Calculated properties

Compound, Space group, Case, Method, Result, experiment
InBi, P63/mmc, -, DFT-PBEsol, atomic volume 30 A^3/atom, InBi (P4/nmm): volume = 29.88 Å³/atom (diffraction)
C15 TaV2, Fd-3m, -, DFT (LDA), density of electronic states g(E) within roughly 0.2 eV on either side of the Fermi level 1.533 states/eV per atom, -
Mo2IrPt5, Amm2, ε_biax = -1% in the (001) plane, DFT-r2SCAN, atomic volume 15 A^3/atom, -
ordered Ba2.5Sr0.5Ti2O7, Amm2, uniaxially strained by -0.5% along [001], DFT-PBEsol, atomic volume 14 A^3/atom, -